Computed values

- Li3SeS2 [P4/mmm], at 5 GPa: PW91 calculated VBM–CBM gap 0.00 eV
- carbon dioxide (CO2) [Fm-3m]: PW91 cell volume per atom 7.7 Å^3/atom [measured: CO2 (Pa-3): volume 14.82 Å³/atom (150 K, diffraction)]
- CdZnSSe [P3m1], on the lattice of HgZnSSe: GGA-PBE calculated VBM–CBM gap 0.81 eV [measured: Cd0.5Zn0.5S0.5Se0.5 (wurtzite, P63mc): band gap 2.43 eV (film, 300 K, optical transmission)]
- Ca3SiSe [Imma], -3% biaxial strain in the (001) plane: GGA-PBEsol lowest optical phonon frequency at Γ (imaginary shown as negative) -67.71 cm^-1
- In3Ga2AlN6 [Cm]: MACE-MPA-0 (machine-learned potential) enthalpy of formation -0.35 eV atom⁻¹
- InGaO3 [R-3]: GGA-PBE calculated minimum vertical band gap 1.880 eV [measured: InGaO3 (β-Ga2O3 type, C2/m): band gap 3.3 eV (approximate)]
- bismuth iron oxide (BiFeO3) [R3c], biaxial ε∥ = -0.5%, (0001) plane: GGA-PBE (remark: not the ground state; doubtful) energy difference ΔE with respect to the unstrained lattice 0.491 meV atom⁻¹, mean biaxial stress (tension positive) -1.358 GPa
- body-centered cubic elemental tantalum: GGA-PBEsol electronic DOS in a window of about ±0.2 eV centered on the Fermi energy 1.303 states/eV per atom, mean Fermi speed 6.131 10⁵ m/s, free-carrier plasma energy averaged over all directions 9.094 eV, direction-averaged ρλ 4.126 10⁻¹⁶ Ω m² [measured: plasma energy 6.2 eV]
- CaSnSe2 [R-3m]: MACE-MPA-0 (machine-learned potential) Hill-averaged shear modulus GH 25.27 GPa, Hill-averaged Young's modulus 64.65 GPa, c11 80.12 GPa, c12 27.10 GPa, c13 37.15 GPa, c33 76.59 GPa
- WSnS4 [Pmma], uniaxial [010] strain of +1%: r2SCAN+rVV10 (remark: doubtful: it relaxed to a cell whose proportions differ from the given one's by over 8%) electronic DOS in a window of about ±0.4 eV centered on the Fermi energy 0.285 states/eV per atom, energy difference ΔE with respect to the unstrained lattice 0.904 meV atom⁻¹, uniaxial stress (+ tensile, − compressive) 1.444 GPa
- ordered K0.5Na0.5I [R-3m]: GGA-PBEsol unit-cell parameter a 4.714 angstrom, cell parameter along the c axis 23.40 angstrom, mass per unit volume 3.495 g/cm3, average nearest-neighbor distance ⟨dNN⟩ 3.296 angstrom, minimum first-shell distance around Na 3.241 angstrom, maximum first-shell Na–neighbour separation r_max 3.241 angstrom
- CuIn4 [C2/m], at 3 GPa: PW91 electronic DOS in a window of about ±0.2 eV centered on the Fermi energy 0.422 states/eV per atom